Compound; Symmetry; Case; Method; Remark; Result; lab value
monoclinic Mg₂MoO₅; C2/m; -; r2SCAN; -; formation energy per atom -2.55 eV atom⁻¹; -
Bi4TeS5; P21/m; -; r2SCAN+rVV10; -; "shear modulus of elasticity 12 GPa; modulus of elasticity 30 GPa"; -
L10 iron palladium; P4/mmm; -; r2SCAN; -; average volume per atom 13.7 Å³/atom; -
Ruddlesden–Popper KLaTiO₄; -; (001) surface plane; the study of adsorption in HSE06 (starting from r2SCAN's structures); -; OH adsorption energy (HSE06) 2.51 eV; -
orthorhombic Sc₂GeS₄; Pnma; -; r2SCAN; -; net magnetic moment μ 0.00 μ_B/atom; -
tetragonal magnesium zirconate (MgZrO₃); I4/mcm; -; HSE06; -; formation energy per atom -2.85 eV atom⁻¹; -
cubic AgAlCr₄Te₈; F-43m; -; r2SCAN; -; "crystallographic density Dx 5.94 g/cm3; decomposition energy (negative if stable) -2 meV per atom; cohesive energy 3.21 eV atom⁻¹"; -
monoclinic LiTa₁₁Si₂₄; C2; -; r2SCAN; -; "shear modulus of elasticity 142 GPa; modulus of elasticity 339 GPa"; -
tetragonal Rb₈Na; I4/mmm; -; r2SCAN+rVV10; -; minimum site-exchange energy of two unlike atoms 0.43 eV; -
orthorhombic Zr₃PbC; Cmcm; (130) surface plane; r2SCAN; -; work function 3.75 eV; -
monoclinic K₈Li₈Pb₇TaF₄₈; C2; -; PBE0; -; "crystallographic density Dx 3.97 g/cm3; decomposition energy (negative if stable) 21 meV per atom"; -
monoclinic ordered PbZr₀.₆₂₅Ti₀.₃₇₅O₃; Pm; H in an interstitial position; the study of a defect in HSE06 (in r2SCAN's lattice); -; "HSE06 acceptor ionisation energy of the defect, measured from the top of the valence band 3.08 eV; depth of the deepest CTL from the closest band edge (HSE06 hybrid functional) 0.63 eV; EC − ED of interstitial hydrogen (HSE06) 0.63 eV; formation energy of interstitial H⁺ at the valence band maximum (HSE06, relative to H₂ gas) -1.51 eV"; -
trigonal SrZn₄O₅; P3m1; -; DD-RSH-CAM with spin-orbit coupling; -; calculated DD-RSH-CAM minimum direct gap minus fundamental gap 0.00 eV; -
monoclinic CaZrSi₂O₇; C2; -; r2SCAN+rVV10; -; formation energy per atom -3.39 eV atom⁻¹; -
Sr5In3; I4/mcm; -; revTPSS; -; average volume per atom 38.9 Å³/atom; volume = 39.25 Å³/atom (diffraction)
orthorhombic SrMg₅Au₂; Immm; -; r2SCAN; -; formation energy per atom -0.46 eV atom⁻¹; -
CaMnO3; Pnma; (010) surface; r2SCAN+U+rVV10; may be polar; surface energy per unit area 1.67 J m-2; -
cubic YSc₃O₆; Ia-3; Cu in an interstitial position; r2SCAN; -; "single-atom copper binding energy in the host -4.51 eV; partial atomic volume of a single added Cu atom 9.2 Å3; change in total magnetic moment of the cell on adding one Cu atom 0.00 Bohr magnetons"; -
hexagonal La₃MgBi₅; P6₃/mcm; -; PBEsol; -; net magnetic moment μ 0.00 μ_B/atom; -
monoclinic TiMo₇S₁₆; Cm; -; HSE06; -; calculated band gap 0.05 eV; -
B2 TmAu; -; -; r2SCAN; -; average volume per atom 21.8 Å³/atom; volume = 21.73 Å³/atom (diffraction)
tetragonal Pt₁₅AlSn₄; P4/mmm; -; r2SCAN; -; "crystallographic density Dx 17.80 g/cm3; decomposition energy (negative if stable) 0 meV per atom; cohesive energy 5.55 eV atom⁻¹; electronic density of states at the Fermi level N(EF) 0.31 per eV per atom"; -
orthorhombic Ag₂CdGeS₄; Pmn2₁; pair: Ag Cd; a learned potential; -; "ML-potential energy change for the most favourable interchange of two atoms (ML-relaxed cells, not DFT-relaxed) 0.26 eV; machine-learned potential energy difference, lowest competing ordering minus the given structure, in cells relaxed by that potential and not by DFT (smallest cells, or any size if clearly below that structure) -4 meV per atom"; -
monoclinic CsHf₂I₉; P2/c; -; r2SCAN+rVV10; -; "crystallographic density Dx 5.46 g/cm3; decomposition energy (negative if stable) 3 meV per atom; cohesive energy 3.45 eV atom⁻¹"; -
orthorhombic Nb₃Mo₂Ru; Cmmm; (132) surface plane; r2SCAN; -; surface energy per unit area 2.76 J m-2; -
Ba5Nb4O15; P-3m1; -; the study of doping limits (r2SCAN, against HSE06's band edges); -; "n-type doping limit below the CBM -0.06 eV; E_pin(p-type) − E_VBM 1.41 eV; minimum of the electron and hole doping limits -0.06 eV"; -
monoclinic TlV₄O₈; Cm; -; HSE06; -; "calculated min. direct gap 1.66 eV; crystallographic density Dx 6.04 g/cm3; decomposition energy (negative if stable) 25 meV per atom"; -
rhombohedral Sc₆WO₁₂; R-3; -; G0W0 with the Bethe-Salpeter equation (from r2SCAN); estimated for the indirect exciton, with the direct one at 4.03 eV; calculated G0W0+BSE optical gap 3.94 eV; -
orthorhombic CoRu; Pmma; -; r2SCAN; -; "energy gain of noncollinear order over the lowest collinear state 0.0 meV per magnetic atom; energy lowering due to spin noncollinearity with the structure frozen 0.0 meV per magnetic atom; energy gain of noncoplanar order over the lowest coplanar or collinear state 0.0 meV per magnetic atom; E(trial's own order) − E(lowest order found, collinear or not) 0.0 meV per magnetic atom; net magnetic moment per magnetic atom with unconstrained spin directions 0.00 Bohr magnetons; magnetisation with non-collinear order allowed 0.00 T"; -
orthorhombic La₃PdCu₃; Imm2; (001) surface plane; r2SCAN; on the second side of (001), C next to La, H to Cu and La; "dissociation barrier of adsorbed CH₄ (r2SCAN) 0.88 eV; energy barrier for dissociating gaseous CH₄ on the surface (r²SCAN) 0.74 eV; r2SCAN dissociative adsorption energy of CH₄ (adjacent fragments) -0.44 eV; transition-state (TS) energy for CH₄ splitting at the r2SCAN level 0.74 eV"; -
monoclinic Ti₅VC₅; C2/m; F in an interstitial position; r2SCAN; -; "single-atom fluorine binding energy in the host 4.29 eV; partial atomic volume of a single added F atom 2.6 Å3; change in total magnetic moment of the cell on adding one F atom 0.00 Bohr magnetons"; -
tetragonal ZrCuZn₅; P4/mmm; -; r2SCAN; -; average volume per atom 15.8 Å³/atom; -